Calculated properties

orthorhombic bromosilane (SiH$_3$Br) in No. 36, under 1 GPa pressure; HSE06+D3 (remark: without LO-TO splitting); maximum zone-center phonon frequency (no LO-TO splitting) 2312 cm⁻¹
Sr2Ga2Al2TeS7 in Cm, +2.4% uniaxial strain along [100], other dimensions held; r2SCAN meta-GGA (remark: without LO-TO splitting); maximum zone-center phonon frequency (no LO-TO splitting) 461 cm⁻¹
hexagonal cadmium oxide (CdO) in No. 186; r2SCAN meta-GGA (remark: without LO-TO splitting); maximum zone-center phonon frequency (no LO-TO splitting) 469 cm⁻¹ [experiment: CdO (rocksalt, Fm-3m): highest zone-centre phonon = 262 cm⁻¹ (infrared measurements)]
monoclinic CTaV in No. 8; DFT (PBEsol) (remark: without LO-TO splitting); maximum zone-center phonon frequency (no LO-TO splitting) 772 cm⁻¹
In8PAs7 in R3m; PET-OMat-S (machine-learned potential) (remark: without LO-TO splitting); maximum zone-center phonon frequency (no LO-TO splitting) 294 cm⁻¹
monoclinic La$_3$Rb$_3$S$_3$SeTe$_2$ in No. 8; r2SCAN meta-GGA (remark: without LO-TO splitting); maximum zone-center phonon frequency (no LO-TO splitting) 212 cm⁻¹
Rh2Pt in Immm; HSE06 hybrid DFT (remark: without LO-TO splitting); maximum zone-center phonon frequency (no LO-TO splitting) 187 cm⁻¹
D019 Fe$_3$Ga in No. 194, biaxial ε$_∥$ = -0.8%, (10$\bar{1}$0) plane; r2SCAN meta-GGA (remark: without LO-TO splitting); maximum zone-center phonon frequency (no LO-TO splitting) 312 cm⁻¹
orthorhombic PdSnY$_2$ in No. 38; MACE-MPA-0 (machine-learned potential) (remark: without LO-TO splitting); maximum zone-center phonon frequency (no LO-TO splitting) 161 cm⁻¹
rhombohedral nickel metasilicate (NiSiO$_3$) in No. 148, at the lattice parameters of NiGeO$_3$; HSE06 hybrid DFT (remark: without LO-TO splitting); maximum zone-center phonon frequency (no LO-TO splitting) 726 cm⁻¹
BaAgC2 in P4/mmm; DFT (PBEsol) (remark: without LO-TO splitting); maximum zone-center phonon frequency (no LO-TO splitting) 599 cm⁻¹
zinc-blende beryllium telluride; MACE-MPA-0+D3(BJ) (machine-learned potential) (remark: without LO-TO splitting); maximum zone-center phonon frequency (no LO-TO splitting) 482 cm⁻¹ [experiment: BeTe (F-43m): highest zone-centre phonon = 461 cm⁻¹ (film, Raman scattering)]
MnCoPtNi in Pmmm, -1.5% biaxial strain in the (001) plane; MACE-MPA-0 (machine-learned potential) (remark: without LO-TO splitting); maximum zone-center phonon frequency (no LO-TO splitting) 248 cm⁻¹
γ-Ca2SiO4 in Pnma; DFT (PBEsol) (remark: without LO-TO splitting); maximum zone-center phonon frequency (no LO-TO splitting) 913 cm⁻¹
tetragonal BCoPtY$_2$ in No. 123, biaxial ε$_∥$ = -1.5%, (110) plane; HSE06 hybrid DFT (remark: without LO-TO splitting); maximum zone-center phonon frequency (no LO-TO splitting) 766 cm⁻¹
tetragonal manganese aluminum (MnAl) in No. 123, under 10 GPa pressure; BEEF-vdW (remark: without LO-TO splitting); maximum zone-center phonon frequency (no LO-TO splitting) 376 cm⁻¹
Ti3Mn2Fe in P4/mmm, +3% biaxial strain in the (001) plane, other dimensions held; DFT (PBEsol) (remark: without LO-TO splitting); maximum zone-center phonon frequency (no LO-TO splitting) 317 cm⁻¹
tetragonal ordered In0.5Al0.25Ga0.25Se in I-42m; DFT-LDA (remark: without LO-TO splitting); maximum zone-center phonon frequency (no LO-TO splitting) 368 cm⁻¹
SC16 gallium arsenide in No. 205, biaxial ε$_∥$ = +2.25%, (111) plane; BEEF-vdW (remark: doubtful: differences from other cells or methods may come from unequal k-meshes, smearings or other settings; without LO-TO splitting); maximum zone-center phonon frequency (no LO-TO splitting) 233 cm⁻¹ [experiment: unstrained GaAs (F-43m): highest zone-centre phonon = 267.5 cm⁻¹ (zone-centre TO phonon)]
CdHf3N4 in Pm-3m; PET-OMAD-S (machine-learned potential) (remark: without LO-TO splitting); maximum zone-center phonon frequency (no LO-TO splitting) 558 cm⁻¹
trigonal Cd$_3$MgS$_2$Te$_2$ in No. 156; r2SCAN meta-GGA (remark: without LO-TO splitting); maximum zone-center phonon frequency (no LO-TO splitting) 362 cm⁻¹
In4N3As in P3m1, -2.4% uniaxial strain along [0001]; DFT (PBEsol) (remark: doubtful: the k-mesh, or the interpolation on it, may be too coarse; without LO-TO splitting); maximum zone-center phonon frequency (no LO-TO splitting) 536 cm⁻¹
CsCl-type barium telluride; PET-OMAD-S (machine-learned potential) (remark: without LO-TO splitting); maximum zone-center phonon frequency (no LO-TO splitting) 68 cm⁻¹
NaCaLuH6 in P-6, -1.5% biaxial strain in the (0001) plane; r2SCAN meta-GGA (remark: without LO-TO splitting); maximum zone-center phonon frequency (no LO-TO splitting) 1281 cm⁻¹
tetragonal magnesium indium selenide (MgIn$_2$Se$_4$) in No. 121, biaxial ε$_∥$ = +0.8%, (110) plane; r2SCAN meta-GGA (remark: without LO-TO splitting); maximum zone-center phonon frequency (no LO-TO splitting) 278 cm⁻¹
orthorhombic Al$_2$GaIr$_2$PdTi$_3$ in No. 38; DFT (PBEsol) (remark: without LO-TO splitting); maximum zone-center phonon frequency (no LO-TO splitting) 367 cm⁻¹
trigonal Cd$_3$S$_3$SeZn in No. 156; r2SCAN meta-GGA (remark: without LO-TO splitting); maximum zone-center phonon frequency (no LO-TO splitting) 322 cm⁻¹
V2Ni in Fmmm, -1% biaxial strain in the (010) plane; HSE06 hybrid DFT (remark: without LO-TO splitting); maximum zone-center phonon frequency (no LO-TO splitting) 323 cm⁻¹
PtPd2In in P4/mmm; r2SCAN meta-GGA (remark: without LO-TO splitting); maximum zone-center phonon frequency (no LO-TO splitting) 192 cm⁻¹
CaRh2O6 in P-31m; HSE06 hybrid DFT (remark: doubtful: the result may have an error that comes from the set-up or the analysis; without LO-TO splitting); maximum zone-center phonon frequency (no LO-TO splitting) 894 cm⁻¹
Rh2PdAl in P4/mmm; HISS (remark: without LO-TO splitting); maximum zone-center phonon frequency (no LO-TO splitting) 277 cm⁻¹
orthorhombic HfMoTi$_2$ in No. 71, at the lattice parameters of HfTi$_2$Cr; HSE06 hybrid DFT (remark: without LO-TO splitting); maximum zone-center phonon frequency (no LO-TO splitting) 281 cm⁻¹